Calculated properties

| compound | space group | system | theory | result | measured |
|---|---|---|---|---|---|
| anatase-type ZrO₂ | - | nonmagnetic calculation | r²SCAN | calculated smallest direct band-gap energy Eg,dir 4.70 eV | ZrO2 (monoclinic, P21/c): smallest direct gap = 5.3 eV (electron energy loss spectroscopy) |
| tetragonal BaAcTiS₄ | No. 129 | - | HSE06 | calculated smallest direct band-gap energy Eg,dir 1.99 eV; density ρ 4.80 g/cc; energy above the lowest-energy combination of other phases 35 meV atom⁻¹ | - |
| MgTa2N4 | P-3m1 | - | r²SCAN | calculated smallest direct band-gap energy Eg,dir 2.56 eV | - |
| KMgCoFe3O8 | P3 | - | HSE06 | calculated smallest direct band-gap energy Eg,dir 2.62 eV; density ρ 4.00 g/cc; energy above the lowest-energy combination of other phases 86 meV atom⁻¹ | - |
| cubic Ba₂AuAs | No. 225 | - | HSE06 | calculated smallest direct band-gap energy Eg,dir 1.24 eV | - |
| orthorhombic BaZn₄O₅ | No. 31 | - | r²SCAN | calculated smallest direct band-gap energy Eg,dir 1.73 eV | - |
| cubic Sr₃PbTe₄ | No. 221 | - | HSE06 | calculated smallest direct band-gap energy Eg,dir 1.84 eV | - |
| orthorhombic AlVMoO₄ | No. 74 | - | r²SCAN+U | calculated smallest direct band-gap energy Eg,dir 1.69 eV | - |
| rhombohedral Cs₇(CN)Br₆ | No. 146 | - | HSE06 | calculated smallest direct band-gap energy Eg,dir 5.81 eV | - |
| CaB2O4 | P21/c | - | r²SCAN | calculated smallest direct band-gap energy Eg,dir 7.24 eV | - |
| hexagonal NiAuO₂(NO₃) | No. 176 | - | r²SCAN+rVV10 | calculated smallest direct band-gap energy Eg,dir 1.80 eV | - |
| hexagonal AlO(NO₃) | No. 169 | - | HSE06 | calculated smallest direct band-gap energy Eg,dir 5.36 eV | - |
| orthorhombic CsAs₂Cl₇ | No. 62 | - | HSE06 | calculated smallest direct band-gap energy Eg,dir 3.98 eV; calculated band gap in the presence of spin-orbit coupling 3.96 eV | - |
| monoclinic LiVWO₆ | No. 8 | - | r²SCAN | calculated smallest direct band-gap energy Eg,dir 3.19 eV | - |
| tetragonal Y₂GeO | No. 122 | - | HSE06 | calculated smallest direct band-gap energy Eg,dir 0.79 eV | - |
| trigonal ZnRuF₇ | No. 147 | - | r²SCAN+rVV10 | calculated smallest direct band-gap energy Eg,dir 2.05 eV | - |
| tetragonal Mn₂SiTe₄ | No. 115 | - | HSE06 | calculated smallest direct band-gap energy Eg,dir 1.06 eV; calculated band gap in the presence of spin-orbit coupling 0.92 eV | - |
| Cu2ZnMnIn2O6 | Pm | - | r²SCAN+U | calculated smallest direct band-gap energy Eg,dir 1.01 eV | - |
| trigonal Zn₃TeS₂ | No. 144 | - | HSE06 | calculated smallest direct band-gap energy Eg,dir 2.45 eV; calculated band gap in the presence of spin-orbit coupling 2.35 eV | - |
| trigonal SrMgPF | No. 164 | - | r²SCAN | calculated smallest direct band-gap energy Eg,dir 2.39 eV | - |
| hexagonal TiIrP | No. 186 | - | HSE06 | calculated smallest direct band-gap energy Eg,dir 0.43 eV; calculated band gap in the presence of spin-orbit coupling 0.00 eV | - |
| orthorhombic MnGaSi | No. 62 | - | HSE06 | calculated smallest direct band-gap energy Eg,dir 1.96 eV; calculated band gap in the presence of spin-orbit coupling 1.77 eV | - |
| tetragonal Bi₂FeMoO₇ | No. 76 | - | HSE06 | calculated smallest direct band-gap energy Eg,dir 0.98 eV | - |
| CuFeRh2O5 | P-6m2 | - | r²SCAN+U | calculated smallest direct band-gap energy Eg,dir 1.00 eV | - |